Q: What does DFT (r2SCAN) give for ZrPdB in Cmcm, no. 63?
A: The volume is 13.7 Å³ per atom.

Task: estimate the r2SCAN+rVV10 result for bismuthinite (Bi2S3) in Pnma.
Answer: volume 26.8 Å³ per atom
Experimentally, it has a volume of 25.11 Å³/atom (diffraction).

Task: estimate the DFT (r2SCAN) result for RbCeHgO3 in C2/m.
Answer: volume 19.5 Å³ per atom

Task: estimate the DFT (r2SCAN) result for TcCo<sub>2</sub>B in Cmcm, no. 63.
Answer: volume 10.1 Å³ per atom

Task: estimate the r2SCAN+rVV10 result for La<sub>2</sub>CoTiS<sub>5</sub> in Pnma, no. 62.
Answer: volume 20.1 Å³ per atom

Q: What does r2SCAN+U give for InTiIrO<sub>5</sub> in P-1, no. 2?
A: The volume is 11.9 Å³ per atom.

Task: estimate the DFT (r2SCAN) result for Ba2CeZrO6 in R-3.
Answer: volume 16.0 Å³ per atom

Q: What does DFT (r2SCAN) give for PbHfF<sub>8</sub> in I-4m2, no. 119?
A: The volume is 12.5 Å³ per atom.

Task: estimate the DFT (r2SCAN) result for CaCSbF in Pm, no. 6.
Answer: volume 19.1 Å³ per atom

Task: estimate the DFT-PBEsol result for Co<sub>4</sub>Pd<sub>6</sub>Pt<sub>4</sub>Be in I4/mmm, no. 139.
Answer: volume 13.2 Å³ per atom

Task: estimate the DFT (r2SCAN) result for La2Cr2B3 in P-42m.
Answer: volume 18.6 Å³ per atom

Task: estimate the r2SCAN+U+rVV10 result for Na2VO(SO4)2 in Cc.
Answer: volume 12.9 Å³ per atom

Q: What does r2SCAN+rVV10 give for CuIn<sub>3</sub>Te<sub>5</sub> in Fdd2, no. 43?
A: The volume is 33.0 Å³ per atom.

Q: What does r2SCAN+D4 give for W3Te2S12 in P1?
A: The volume is 24.7 Å³ per atom.

Task: estimate the DFT (r2SCAN) result for Sc<sub>2</sub>Ir<sub>2</sub>B in Imma, no. 74.
Answer: volume 14.5 Å³ per atom

Q: What does DFT (r2SCAN) give for NbSiO<sub>4</sub> in P1, no. 1?
A: The volume is 13.4 Å³ per atom.